Within PW91, P substituting for S (site 4 of 4) in Zn2SSe in P3m1 (25% P) is found to have a calculated widest band gap in the vicinity of the Fermi level of 0.533 eV and a calculated E_LUMO − E_HOMO of 0.000 eV.

baddeleyite-type HfO2 was studied in PBEsol, where its a equals 5.078 Å, its b lattice parameter equals 5.157 Å and its lattice parameter c equals 5.246 Å. Experimentally, HfO2 (P21/c) has a = 5.117, b = 5.175, c = 5.291 Å (on the paper's own axes).

Within revPBE, Ga substituting for Ge in Ge1 O5 Sr1 Ti1 in P21/c (1 in every 4 substituted) (remark: doubtful: it includes the strain energy of another functional's geometry) is found to have a ΔE_sub of 1.16 eV.

B1 Ga1 Sb2 in R3m was studied in PET-OMat-S (machine-learned potential), where its formation enthalpy equals 0.29 eV/atom.

the Bi1 Sb1(11-20) surface in R3m (film 6.6 angstroms in thickness) was studied in HSE06 (remark: doubtful: the step to a band edge, which was taken from another method's bands, may not hold here), where its calculated bandgap energy equals 0.48 eV.

Within PBE+D3(BJ), Ti substituting for Nb in Nb1 Se3 Te1 W1 in P3m1 (1 in every 4 substituted) is found to have an a of 3.382 Å, a lattice parameter c of 13.04 Å, a ⟨d⟩ from the doped site to its 6 NNs of 2.661 Å and a lattice volume change on a per-atom basis of -0.227 %.

Within PET-OMat-S (machine-learned potential), In2 N1 P1 Sr4 in Amm2 (remark: without LO-TO splitting) is found to have a highest phonon wavenumber at q = 0 (without LO–TO splitting) of 340 1/cm.

the Se1 Te1 Zn2(11-20) surface in R3m (film 4.1 angstroms in thickness) was studied in HSE06@PBE, where its EA equals 2.86 eV.

Within LDA, Bi substituting for Nb (next to 2 S and 4 Se) in Nb1 S1 Se1 in Pm (25% Bi doping) is found to have a density of states N(E) averaged over approximately E_F ± 0.4 eV of 0.496 states/eV per atom.

A sheet of InGaSSe in R3m (2 layers) was studied in PBE+D3(BJ), where its nearest-neighbor distance averaged over all atoms equals 2.511 Å, its z_max − z_min of the atomic positions equals 13.13 Å and its average interlayer spacing equals 8.088 Å.

The (010) surface of Sc3Al2N5 in Immm (4.4 Å film) was studied in LDA, where its EA equals 3.18 eV.

Ba4Se3S in Pm-3m was studied in PBE, where its direction-averaged optical dielectric constant equals 5.114, its orientationally averaged refractive index in the long-wavelength limit equals 2.261 and its birefringence Δn (n_e − n_o) equals 0.000.

the Fe1 La1 Si1(100) surface in P4/nmm (film 8.1 angstroms in thickness) was studied in PBEsol, where its work function Φ equals 3.27 eV. In the lab, Fe1 La1 Si1 (P4/nmm) shows a work function of 3.2 eV (powder).

Within PBE, C1 Ge3 in P3m1 is found to have a lowest ω_opt(Γ) (< 0 if imaginary) of 66.21 1/cm.

TaNbAs3P in Cm was studied in MACE-MPA-0 (machine-learned potential), where its V/N equals 17.7 A^3/atom.

Within PBE, the C3 Ge1 Si1 Sn3(11-20) surface in R3m (film 3.6 angstroms in thickness) is found to have a nearest-neighbor distance averaged over all atoms of 1.930 Å, a film thickness (nucleus to nucleus) of 3.160 Å and a minimum distance between any two atoms of 1.297 Å.